| Formula | Space group | System | lab value | Theory | Remark | Cell volume per atom [Å³ per atom] |
|---|---|---|---|---|---|---|
| tetragonal Ga$_2$AlN$_3$ | I$\bar{4}$m2 | - | - | PBEsol | - | 11.4 |
| monoclinic PtCu$_3$ | P2/m | - | - | PBE | - | 13.2 |
| tetragonal Ru$_4$Rh | I4/mmm | - | - | PET-OMat-S (machine-learned potential) | - | 13.9 |
| B2 NiAl | Pm$\bar{3}$m | +2.4% strain applied along the [001] axis | unstrained NiAl (Pm-3m): volume = 11.96 Å³/atom (diffraction) | PBEsol | - | 11.8 |
| trigonal NbWSSe$_3$ | P3m1 | (0001) biaxial strain, ε = -2% | - | PBE+D3(BJ) | - | 19.2 |
| rhombohedral LaGaO$_3$ | R$\bar{3}$c | (0001) biaxial strain, ε = -1.5% | unstrained LaGaO3 (R-3c): volume = 11.91 Å³/atom (diffraction) | PBEsol | - | 11.5 |
| monoclinic KBaAu$_2$Al$_2$ | Cm | - | - | PBE | - | 26.9 |
| hexagonal ThZn$_2$ | P6/mmm | - | volume = 21.23 Å³/atom (diffraction) | PET-MAD-S 1.6 (machine-learned potential) | - | 21.5 |
| cubic NbMnCoTl | F$\bar{4}$3m | - | - | SevenNet-l3i5 (machine-learned potential) | not the ground state | 15.1 |
| trigonal Al$_3$B$_5$N$_8$ | P3m1 | - | - | PBE+D3(BJ) | - | 10.0 |
| Ga4Sn3Pb | I-42m | at 1.5 GPa | - | PBEsol | - | 22.6 |
| monoclinic AlNbO$_4$ | - | (100) biaxial strain, ε = +3% | - | PBE | - | 12.5 |
| cubic VRhCd$_2$ | Fm$\bar{3}$m | - | - | PBEsol | doubtful | 16.0 |
| monoclinic Pb$_4$SSe$_2$Te | Pm | - | - | rev-vdW-DF2 | - | 30.2 |
| orthorhombic W$_3$Mo$_2$ | Fmmm | - | - | PBE | - | 16.0 |
| orthorhombic GaB$_5$As$_6$ | Pmm2 | - | - | r2SCAN | - | 15.0 |
| tetragonal GdAu$_4$Ge$_2$ | P4$_2$/mmc | - | - | PBE+U | - | 19.9 |
| rhombohedral C | R$\bar{3}$ | - | C (Fd-3m): volume = 5.67 Å³/atom (diffraction) | LCBOP (force field) | - | 5.8 |
| rhombohedral ScAlO$_3$ | R32 | (10$\bar{1}$0) biaxial strain, ε = -0.75% | unstrained ScAlO3 (Pnma): volume = 9.30 Å³/atom (293 K, diffraction) | PBE | - | 10.2 |
| trigonal Hg$_2$Zn$_2$S$_3$Se | P3m1 | (11$\bar{2}$0) biaxial strain, ε = -1.2% | - | PBE | - | 24.0 |
| triclinic YNbO$_4$ | P$\bar{1}$ | - | YNbO4 (C2/c): volume = 12.22 Å³/atom (diffraction) | SevenNet-0 (machine-learned potential) | - | 12.9 |
| monoclinic Au$_2$Ag$_3$Pd$_3$In$_2$ | Pm | Pm ordering, 29% unlike pairs | - | PET-OMAD-S (machine-learned potential) | - | 17.0 |
| trigonal In$_3$GaSb$_2$As$_2$ | P3m1 | - | - | MACE-MPA-0 (machine-learned potential) | - | 31.5 |
| monoclinic SrNb$_2$C$_2$ | P2/m | (001) biaxial strain, ε = -1% | - | r2SCAN | - | 17.4 |